Computed values

CsCl-type YCu by LDA -> density of states within about 0.2 eV of the Fermi energy 0.577 states/eV per atom, mean Fermi velocity ⟨vF⟩ 5.880 10⁵ m/s, orientationally averaged unscreened plasma frequency 5.326 eV, (ρλ)_avg over directions 10.89 10⁻¹⁶ Ω m²
rock-salt TaC [Fm-3m, cubic], +1.6% (001) biaxial strain, out-of-plane dimension fixed by PBE -> density of states within about 0.2 eV of the Fermi energy 0.334 states/eV per atom, mean Fermi velocity ⟨vF⟩ 9.176 10⁵ m/s, energy relative to the unstrained structure 13.25 meV atom⁻¹, average in-plane normal stress (+ tensile, − compressive) 12.25 GPa
ordered Cs1.5Rb0.5PdC2 [Cm, monoclinic] by PBEsol -> ρ 4.456 g/cm³, nearest-neighbor distance averaged over all atoms 2.198 Å, unit-cell parameter a 14.20 Å, length of lattice vector b 5.527 Å, c 9.584 Å, β (conventional cell) 132.4 °
fluorite CaF2, ε_[001] = +0.5%, uniaxial by PBEsol+D3(BJ) -> computed E_gap 7.3 eV; vs expt.: unstrained CaF2 (Fm-3m): band gap 12.1 eV
RuIr3 [Pm-3m, cubic] by LDA -> density of states within about 0.4 eV of the Fermi energy 0.923 states/eV per atom
InAlO3 [R3m, rhombohedral], biaxially strained by -2.4% in the (0001) plane by PBE -> average volume per atom 11 A^3/atom
ordered Sc0.75Al0.25N [I4/mmm, tetragonal], biaxially strained by -1% in the (001) plane by MACE-MPA-0 (machine-learned potential) -> energy relative to the unstrained structure 2.904 meV atom⁻¹, average in-plane normal stress (+ tensile, − compressive) -4.424 GPa
B2 CoAl [Pm-3m] by LAK -> density of states within about 0.2 eV of the Fermi energy 0.379 states/eV per atom, mean Fermi velocity ⟨vF⟩ 2.873 10⁵ m/s
B2 YAu [Pm-3m, cubic] by RPBE -> average volume per atom 24 A^3/atom; vs expt.: volume 22.54 Å³/atom (diffraction)
ordered Al0.5Ga0.5F3 [R-3, rhombohedral] by PBEsol -> static dielectric constant κ 6
epsilon-Ti2N [P4_2/mnm, tetragonal], ε_[110] = +1.6%, uniaxial by GFN1-xTB (tight binding) -> energy relative to the unstrained structure 0.848 meV atom⁻¹, σ_uniaxial (tensile > 0) 1.334 GPa
YGaN2 [P3m1] by PBEsol -> ρ 5.304 g/cm³, nearest-neighbor distance averaged over all atoms 2.019 Å, unit-cell parameter a 3.518 Å, c 5.452 Å, avg. NN distance at the Y site (4 neighbors) 2.194 Å
Al2Cu [P-3m1, trigonal] by PBEsol -> density of states within about 0.2 eV of the Fermi energy 0.269 states/eV per atom, mean Fermi velocity ⟨vF⟩ 9.385 10⁵ m/s, shear modulus (VRH average) 56.24 GPa, Young's modulus (Voigt–Reuss–Hill average) 143.1 GPa, C11 149.0 GPa, C12 60.06 GPa; vs expt.: Al2Cu (I4/mcm): shear modulus 41.4 GPa (4.2 K, ultrasonic pulse-echo), Young's modulus 110 GPa
TiMo3 [P2/m, monoclinic] by r2SCAN (remark: without LO-TO splitting) -> highest-frequency Γ mode without LO–TO splitting 276 1/cm
rutile SnO2 [P42/mnm], at 6 GPa by GLLB-SC -> CBM effective mass 0.26 m₀; vs expt.: SnO2 (P42/mnm) at ambient pressure: electron mass 0.3 m_e (density-of-states)
2H-CuScO2 [P63/mmc] by AM05 -> average volume per atom 13 A^3/atom; vs expt.: volume 12.78 Å³/atom (11 K, diffraction)
CsCl-type CsBr, at p = 2 GPa by PBEsol+D3 -> CBM effective mass 0.28 m₀
cubic antiperovskite K3AuO, -1.5% (001) biaxial strain, out-of-plane dimension fixed by r2SCAN (remark: doubtful) -> CBM effective mass 0.38 m₀
ZrTaCN [P3m1, trigonal] by r2SCAN -> electrical resistivity at 300 K 24 μΩ·cm
TiNbMo2 [Fm-3m, cubic] by PBEsol -> electrical resistivity at 300 K 12 μΩ·cm
L21 ZrCu2In by AM05 -> average volume per atom 16 A^3/atom; vs expt.: volume 16.15 Å³/atom (diffraction)
AlPb3 [Pm-3m, cubic] by PET-OMAD-S (machine-learned potential) -> compression modulus 43 GPa
AlBNAs [R3m, rhombohedral], biaxially strained by +2.4% in the (10-10) plane by r2SCAN -> energy relative to the unstrained structure 16.17 meV atom⁻¹, average in-plane normal stress (+ tensile, − compressive) 8.453 GPa
ZrHfCN [P4/mmm, tetragonal] by r2SCAN -> density of states within about 0.2 eV of the Fermi energy 0.222 states/eV per atom, mean Fermi velocity ⟨vF⟩ 9.035 10⁵ m/s, shear modulus (VRH average) 196.3 GPa, Young's modulus (Voigt–Reuss–Hill average) 469.5 GPa, C11 509.7 GPa, C12 146.9 GPa
alpha-Ta2C [P-3m1] by PBE -> density of states within about 0.2 eV of the Fermi energy 0.230 states/eV per atom
TiAl [P-6m2, hexagonal], superlattice with 1/1 periodicity by r2SCAN (remark: doubtful) -> orientationally averaged unscreened plasma frequency 4.795 eV, ab-plane unscreened plasma frequency 5.040 eV, free-carrier plasma energy in the c direction 4.264 eV, (ρλ)_avg over directions 10.49 10⁻¹⁶ Ω m², basal-plane ρλ 10.37 10⁻¹⁶ Ω m², (ρλ)_c 10.74 10⁻¹⁶ Ω m²
alpha-Pt2Si, biaxially strained by -1.5% in the (001) plane by r2SCAN (remark: without LO-TO splitting) -> highest-frequency Γ mode without LO–TO splitting 345 1/cm
zinc-blende ZnO, at p = 12 GPa by revPBE+D3(BJ) -> computed E_gap 0.9 eV; vs expt.: ZnO (zinc blende, F-43m) at ambient pressure: band gap 3.27 eV
cubic AlAs, +2.25% [111] uniaxial strain, lateral dimensions fixed by LAK -> computed direct band gap 2.581 eV; vs expt.: unstrained AlAs (zincblende, F-43m): smallest direct gap 3.14 eV (300 K, transmission)
α-GeTe [R3m, rhombohedral], ε_[1-100] = -3%, uniaxial by r2SCAN -> ⟨ε⊥⟩ 1.192 %
rock-salt HfC [Fm-3m], +1.5% shear strain between [001] and [110] by LDA -> density of states within about 0.2 eV of the Fermi energy 0.144 states/eV per atom, orientationally averaged unscreened plasma frequency 3.517 eV, (ρλ)_avg over directions 27.75 10⁻¹⁶ Ω m², energy relative to the unstrained structure 1.503 meV atom⁻¹, shear stress 2.682 GPa
Ba3Al3SiGe2H3 [R3, rhombohedral] by PBE -> CBM effective mass 0.25 m₀